Simulation summary

Calculations on LaAg2CdIn [P4/mmm, no. 123] with DFT-PBEsol yield a volume of 24 Å³/atom.
Calculations on MgZn4Se4S [C2, no. 5] with DFT (r2SCAN) yield a volume of 23 Å³/atom.
Calculations on NbRu2NiAl2 [Amm2, no. 38] with DFT (r2SCAN) yield a volume of 14 Å³/atom.
With SevenNet-0 (machine-learned potential), we obtain for Ti5Fe4Rh [P4/mmm, no. 123] a volume of 13 Å³/atom.
With GAM, we obtain for Ga3AlAs3Sb [Cm] a volume of 26 Å³/atom.
Calculations on Cd5Pb3S2Se2Te4 [Fmmm] with PET-OMAD-S (machine-learned potential) yield a volume of 27 Å³/atom.
With DFT-PBEsol, we obtain for AgZnAsO4 [I-4, no. 82] a volume of 15 Å³/atom.
Calculations on Ba3In2P4 [C2/m, no. 12] with DFT-PBEsol yield a volume of 28 Å³/atom.
With PET-MAD-S 1.6+D3(BJ) (machine-learned potential), we obtain for Cd3MgZn2Se5Te [Cm, no. 8] a volume of 27 Å³/atom.
Calculations on Ta4V4Pd [Cm, no. 8] with DFT (r2SCAN) yield a volume of 16 Å³/atom.
With DFT (r2SCAN), we obtain for neptunium(III) iodide [P63/m, no. 176] (remark: not the ground state) a volume of 39 Å³/atom.
Calculations on ZrGa2Al3 [C2/c, no. 15] with PET-MAD-S 1.6 (machine-learned potential) yield a volume of 17 Å³/atom.
With DFT (r2SCAN), we obtain for YHfP2 [R-3m] a volume of 20 Å³/atom.
With r²SCAN+D3(BJ), we obtain for Hf3Ti2S10 [C2/m, no. 12] a volume of 21 Å³/atom.
With DFT-PBEsol, we obtain for Sc6Te4S [C2/m, no. 12] a volume of 24 Å³/atom.
Calculations on K2LiP [Cmcm, no. 63] with PET-OMat-S+D3(BJ) (machine-learned potential) yield a volume of 26 Å³/atom.
Calculations on LaIrAuGa2 [P4/nmm, no. 129] with DFT-PBEsol yield a volume of 20 Å³/atom.
With MACE-MPA-0 (machine-learned potential), we obtain for ScW [P4/nmm, no. 129] a volume of 19 Å³/atom.
With SevenNet-l3i5 (machine-learned potential), we obtain for La2CuSn6 [Amm2, no. 38] a volume of 27 Å³/atom.
With AM05, we obtain for BaSrMgPd [R3m, no. 160] a volume of 36 Å³/atom.
With DFT (r2SCAN), we obtain for fcc neptunium dihydride (remark: not the ground state; doubtful: the cells may be in different spin or electronic states, so their differences needn't come from the stated change) a volume of 12 Å³/atom.
Calculations on Y2Sc4As3Te3 [P-1, no. 2] with DFT (r2SCAN) yield a volume of 24 Å³/atom.
With hybrid DFT (HSE06), we obtain for Y6Pd4MgGa [I4/mmm, no. 139] a volume of 23 Å³/atom.
Calculations on Au2AlGaGe2Se8 [C2] with DFT-PBEsol yield a volume of 24 Å³/atom.
Calculations on SrSn2Se3 [Pmc21, no. 26] with PET-OMAD-S (machine-learned potential) yield a volume of 27 Å³/atom.
Calculations on InGaTe2 [I4/mcm, no. 140] with SevenNet-0 (machine-learned potential) yield a volume of 32 Å³/atom.
Calculations on Ge2Sb2S2Te3 [Cm] with rev-vdW-DF2 yield a volume of 28 Å³/atom.
Calculations on Sc3Au2Ga4 [C2/m, no. 12] with DFT (r2SCAN) yield a volume of 18 Å³/atom.
Calculations on C40 tantalum disilicide [P6422, no. 181] with SCAN yield a volume of 14 Å³/atom. Experiment gives it a volume of 14.47 Å³/atom (diffraction).
Calculations on BaSiGe [Amm2, no. 38] with DFT (r2SCAN) yield a volume of 27 Å³/atom.
With DFT (r2SCAN), we obtain for DyNiSb2 [P4/nmm] a volume of 22 Å³/atom.
Calculations on Au5Cu4Ga2 [C2/m, no. 12] with DFT (r2SCAN) yield a volume of 15 Å³/atom.